Computed values

CeRuOs (space group Imma) | r2SCAN | cell volume per atom 18.1 A^3/atom
palmierite-type V2Sr3O8 | PBE | cell volume per atom 14.5 A^3/atom [experiment: volume 14.10 Å³/atom (diffraction)]